Compound & Symmetry & System & measured & Method & Remark & Result \\
\hline
chalcopyrite lithium indium sulfide & - & - & - & DFT-LDA & - & m$_h$* (harmonic average over directions) 0.546 m_e \\
cubic CsRbGeI$_6$ & F$\bar{4}$3m, No. 216 & - & - & GGA-PBEsol & - & lowest zone-center optical phonon frequency (negative if imaginary) 19.01 cm-1 \\
trigonal Hg$_4$Se$_3$Te & P3m1, No. 156 & - & - & Stillinger-Weber (force field) & - & mean atomic volume 29 Å³ per atom \\
monoclinic ScGaO$_3$ & Cm, No. 8 & - & - & r²SCAN & - & mean atomic volume 11 Å³ per atom \\
trigonal LaCrTeO$_6$ & P$\bar{3}$1c, No. 163 & +0.75% uniaxial strain along [11-20] & - & r²SCAN & - & net magnetization 0.3 μB/atom \\
trigonal Ga$_2$TeSe & P3m1, No. 156 & at 4 GPa & GaTe0.5Se0.5 (alloy, monoclinic, C2/m): band gap 1.8 eV (nanostructure, photoluminescence) & HSE06@PBE & - & theoretical E$_g$ 0.8 eV \\
B2 RuAl & Pm-3m & -1.5% uniaxial strain along [001] & - & PET-OMAD-S (machine-learned potential) & without LO-TO splitting & highest phonon wavenumber at q = 0 (without LO–TO splitting) 321 cm-1 \\
orthorhombic SnSiO$_4$ & Cmmm, No. 65 & - & - & SevenNet-l3i5 (machine-learned potential) & without LO-TO splitting & highest phonon wavenumber at q = 0 (without LO–TO splitting) 800 cm-1 \\
rutile (titania) & - & +1.5% shear strain between [100] and [001] & unstrained TiO2 (rutile, P42/mnm): smallest direct gap 3.2 eV & GGA-PBEsol & - & theoretical minimum vertical band gap 1.828 eV \\
cubic SnGe & Fm$\bar{3}$m, No. 225 & - & - & GGA-PBE & - & near-Fermi-level density of states (DOS, window half-width ≈ 0.2 eV) 0.556 states/eV per atom; mean magnitude of the group velocity on the Fermi surface 13.14 10⁵ m/s \\
cubic TiTaRu$_2$ & Fm$\bar{3}$m, No. 225 & - & - & GGA-PBEsol & - & mean magnitude of the group velocity on the Fermi surface 3.550 10⁵ m/s \\
cubic Al$_3$GaAs$_4$ & P$\bar{4}$3m, No. 215 & -0.75% biaxial strain in the (111) plane & - & GGA-PBEsol & doubtful & static dielectric constant κ 12 \\
SnSi5Ge6 & C2 & +2% biaxial strain in the (010) plane & - & r²SCAN & without LO-TO splitting & highest phonon wavenumber at q = 0 (without LO–TO splitting) 397 cm-1 \\
tetragonal BaCaCr$_2$O$_6$ & P4/mmm, No. 123 & no spin & - & GGA-PBEsol & - & lattice constant a 3.791 angstrom; cell length c 7.571 angstrom; crystallographic density D$_x$ 5.760 g/cc; mean NN distance 2.028 angstrom \\
trigonal Zr$_4$Pb$_4$C$_5$Ge$_3$ & P3m1, No. 156 & - & - & rev-vdW-DF2 & - & near-Fermi-level density of states (DOS, window half-width ≈ 0.4 eV) 0.451 states/eV per atom \\
monoclinic WMoO$_6$ & P2$_1$/m, No. 11 & +0.75% biaxial strain in the (001) plane & - & DFT-LDA & - & m$_h$* (harmonic average over directions) 1.680 m_e \\